Computed values

We ran PET-MAD-S 1.6 (machine-learned potential) on Au2HgSiSSe3 in Cm (fixed Ag2HgSiSSe3 cell) and found that its lowest optical phonon at the zone centre (negative if imaginary) is 17.72 cm⁻¹. When W3TiSe4Te4 in Pmm2 is calculated with TM, the density of states within about 0.4 eV of the Fermi level is 0.395 states/eV per atom. When Rb2VF4 in I4/mmm (under biaxial strain of -0.5% in the (001) plane) is calculated with LDA, the calculated band gap is 0.52 eV. We ran r²SCAN on ordered Cs0.25Rb0.5Li0.25F in Imm2 and found that its formation energy is -2.84 eV/atom. We ran PBEsol on InGaAl4Sb6 in P3m1 and found that its formation energy is -0.09 eV/atom. We ran r²SCAN on LaAuSO2 in P21 (-3.6% equibiaxial strain in (001), other strain components zero) and found that its energy relative to the unstrained cell is 20.53 meV/atom and its mean in-plane stress, positive in tension is -4.821 GPa. We ran PBEsol on Ca4N2ClI in P-6m2 (at 8 GPa) and found that its volume is 18.2 Å³/atom. When AuScO2 in R-3m is calculated with HSE06, the shear modulus (Hill average) is 48.25 GPa, the Young's modulus (Hill average) is 130.6 GPa, the highest zone-centre vibration of the computed cell is 677.9 cm⁻¹, the Poisson's ratio (Hill average) is 0.353, the longitudinal speed of sound in a polycrystal is 5.079 km/s and the transverse speed of sound in a polycrystal is 2.422 km/s. When Sr4NiAu in P4/mmm is calculated with PBEsol (remark: without LO-TO splitting), the highest zone-center phonon frequency is 136 cm-1. We ran r2SCAN+D3(BJ) on La2H2ClI3 in P3m1 and found that its formation energy is -1.82 eV/atom. We ran r2SCAN+rVV10 on TaMoNiPt in Pmmm and found that its volume is 14.6 Å³/atom. We ran HISS on potassium hydrosulfide in R3m and found that its calculated band gap is 4.95 eV. We ran MACE-MPA-0 (machine-learned potential) on ordered Hf0.5Zr0.5TiAs in I4mm and found that its formation energy is -0.94 eV/atom. When W2MoPt in P4/mmm is calculated with TPSS (remark: doubtful: it includes the strain energy of another functional's geometry), the formation energy is -0.03 eV/atom. When zinc-blende InP in F-43m (+3.6% shear strain between [001] and [110]) is calculated with vdW-DF-cx, the energy relative to the unstrained cell is 4.280 meV/atom and the shear stress is 1.465 GPa. We ran HISS on InSb in R-3m and found that its volume is 27.6 Å³/atom. In experiments on InSb (F-43m), the volume is 33.85 Å³/atom (diffraction). When PbSi3Ge4 in Pm is calculated with r²SCAN, the lowest optical phonon at the zone centre (negative if imaginary) is 53.89 cm⁻¹. When KMg2Cd2P3 in R-3m is calculated with r²SCAN, the calculated smallest direct gap is 1.137 eV. We ran PBEsol on TiNbSnC in P-6m2 and found that its lowest optical phonon at the zone centre (negative if imaginary) is 71.86 cm⁻¹, its resistivity from phonons at 300 K (in the basal plane) is 20.27 μΩ cm, its resistivity from phonons at 300 K (along c) is 62.52 μΩ cm, its electron-phonon coupling constant λ is 0.538 and its electrons' mean free path at 300 K is 5.219 nm. When Cd2Al2O5 in R3m is calculated with PBEsol (remark: without LO-TO splitting), the highest zone-center phonon frequency is 675 cm-1. We ran vdW-DF-cx on NaLi2As in Fm-3m and found that its mean electron effective mass is 0.29 m_e. We ran LDA on In2CO in I-42d (remark: doubtful: it includes the strain energy of another functional's geometry) and found that its formation energy is -0.27 eV/atom. We ran r²SCAN on CsScS2 in P63/mmc (at 1.5 GPa) (remark: without LO-TO splitting) and found that its highest zone-center phonon frequency is 372 cm-1. When cubic Na3SbSe4 in I-43m is calculated with PET-OMAD-S+D3(BJ) (machine-learned potential), the formation energy is -0.72 eV/atom.